Q: What does GGA-PBEsol give for ScInN2 [P4/mmm] (remark: without LO-TO splitting)?
A: The highest-frequency Γ mode without LO–TO splitting is 507 cm-1.

Q: What does PET-MAD-S 1.6 (machine-learned potential) give for rhombohedral ScInAl2N4 (scandium indium aluminum nitride) [R3m] (remark: without LO-TO splitting)?
A: The highest-frequency Γ mode without LO–TO splitting is 748 cm-1.

Task: estimate the GGA-PBEsol result for marcasite-type RuP2 [Pnnm] (remark: without LO-TO splitting).
Answer: highest-frequency Γ mode without LO–TO splitting 510 cm-1

Task: estimate the PET-MAD-S 1.6 (machine-learned potential) result for alpha-Ti [P63/mmc] (remark: without LO-TO splitting).
Answer: highest-frequency Γ mode without LO–TO splitting 191 cm-1

Task: estimate the EAM (force field) result for cubic intermetallic NiCu2Pt [F-43m] (remark: without LO-TO splitting).
Answer: highest-frequency Γ mode without LO–TO splitting 240 cm-1

Experiment gives unstrained GaP (F-43m) a highest zone-centre phonon of 366 cm⁻¹ (300 K, infrared reflectivity).
Task: estimate the GGA-PBEsol result for cubic gallium(III) phosphide (-2% (111) biaxial strain) (remark: without LO-TO splitting).
Answer: highest-frequency Γ mode without LO–TO splitting 373 cm-1

Experiment gives NaYS2 (R-3m) at ambient pressure a highest zone-centre phonon of 279 cm⁻¹ (powder, Raman).
Task: estimate the PET-OMAD-S (machine-learned potential) result for rhombohedral NaYS2 (sodium yttrium sulfide) [R-3m] (pressure: 2 GPa) (remark: without LO-TO splitting).
Answer: highest-frequency Γ mode without LO–TO splitting 280 cm-1

Q: What does GGA-PBEsol give for tetragonal intermetallic LaAgPb2 [P4/nmm] (remark: without LO-TO splitting)?
A: The highest-frequency Γ mode without LO–TO splitting is 133 cm-1.